First-principles data

Crystal & Symmetry & System & observed & Functional & Remark & Result \\
\hline
Si$_{4}$CGe$_{3}$ & P1 & N-on-C substitution, sublattice concentration 1/4 & - & GFN1-xTB (tight binding) & - & average DOS within approximately ±0.4 eV of the Fermi level 0.149 states/eV per atom \\
(110)-oriented MnZn surface & Pm-3m & 10.4 Å thick & - & DFT (LDA) & - & net magnetization 1.49 μB/atom \\
ordered Al$_{1.5}$Ga$_{0.5}$O$_{3}$ & R3 & neutral vacancy on the O sublattice (site 1 of 2), 40-atom supercell, elemental reference states & - & PBE+D3(BJ) & doubtful: it includes the strain energy of another functional's geometry & formation energy E$_{f}$ 6.54 eV \\
MoPt2Si3 & Pmc21 & Pd substituting for Pt (5-fold site), 12.5% Pd & - & vdW-DF & - & average DOS within approximately ±0.4 eV of the Fermi level 0.223 states/eV per atom \\
Pt$_{2}$Co$_{3}$Ni$_{3}$ & C2/m & - & - & EAM (force field) & - & bulk elastic modulus 198 GPa \\
Zn2STe & R3m & (11-20) surface, 8.1 Å film & - & MACE-MPA-0 (machine-learned potential) & - & surface energy σ 0.18 J/m^2 \\
ZrTiO4 & P2/c & (001) surface, 10.2 Å film & bulk ZrTiO4 (alloy, Pbcn): band gap 3.65 eV (diffuse reflectance at room temperature) & DFT-HSE06 & - & theoretical band gap 3.89 eV \\
ordered Cd$_{0.5}$Zn$_{0.5}$S & P3m1 & Se-on-S substitution (next to 1 Cd and 3 Zn), sublattice concentration 1/18 & - & DFT-r2SCAN & - & substitution energy 0.12 eV \\
Au$_{2}$Cu$_{3}$ & C2/m & - & - & EAM (force field) & - & bulk elastic modulus 211 GPa \\
PtAu & R-3m & - & - & DFT-PBEsol & - & unit-cell parameter a 2.820 Å; lattice parameter c 14.02 Å; mass density 20.23 g/cm3; average distance from each atom to its closest neighbor 2.820 Å; shortest interatomic distance 2.820 Å \\
TiSeTe & P-6m2 & - & - & DFT (LDA) & - & average DOS within approximately ±0.4 eV of the Fermi level 0.691 states/eV per atom \\
(010)-oriented alpha-SnS surface & Pnma & 4.0 Å thick & SnS (Pnma): electron affinity 3.65 eV (single crystal, 300 K, XPS and IPES) & DFT-PBEsol & - & electron affinity (EA) 3.98 eV \\
stannite-type Cu$_{2}$CoSnS$_{4}$ & - & Sb-on-Co substitution, sublattice concentration 1/4 & - & DFT-r2SCAN & - & unit-cell parameter a 5.457 Å; lattice parameter c 10.83 Å; mean distance between the dopant and its 4 nearest neighbours 2.649 Å; atomic volume change ΔΩ/Ω$_{0}$ 4.164 % \\
(010)-oriented YSc$_{2}$AlN$_{4}$ surface & C2/m & 8.0 Å thick & - & DFT-PBEsol & - & electron affinity (EA) 2.51 eV \\
MoN & P6$_{3}$/mmc & - & - & DFT (LDA) & - & average DOS within approximately ±0.4 eV of the Fermi level 0.450 states/eV per atom \\
trigonal SbI$_{3}$ & - & - & band gap 2.3 eV & PBE+D3(BJ) & - & theoretical band gap 2.00 eV \\
WSnS3Se & - & sheet & - & DFT (LDA) & - & average DOS within approximately ±0.4 eV of the Fermi level 0.351 states/eV per atom \\
NiAgCu$_{2}$ & P2$_{1}$/m & - & - & DFT-PBEsol & - & unit-cell parameter a 4.544 Å; cell parameter along the b axis 2.639 Å; lattice parameter c 8.493 Å; conventional unit cell angle β 100.5 deg \\
TaAg & P4/nmm & (001) surface, 18.1 Å film & - & PET-MAD-S 1.6 (machine-learned potential) & - & surface energy σ 4.51 J/m^2 \\
BiSb$_{3}$Se$_{6}$ & R3m & - & - & PET-MAD-S 1.6+D3(BJ) (machine-learned potential) & - & stiffness matrix element C44 23.12 GPa \\
CaNiZnP$_{2}$ & I-4m2 & Fe-on-Ni substitution, sublattice concentration 1/5 & - & PET-OMat-S (machine-learned potential) & - & substitution energy 0.49 eV \\
TiTa2W3 & P2/m & (100) surface, 5.6 Å film & - & DFT-PBEsol & doubtful: it includes the strain energy of another functional's geometry & surface energy σ 3.35 J/m^2 \\
ScInAlAs$_{3}$ & P3m1 & neutral As self-interstitial, supercell of 24 atoms & - & DFT-PBEsol & - & average DOS within approximately ±0.4 eV of the Fermi level 0.249 states/eV per atom \\
(001)-oriented MgGeO$_{2}$ surface & Pnma & 5.0 Å thick & - & PBE0@PBE & - & electron affinity (EA) 2.33 eV \\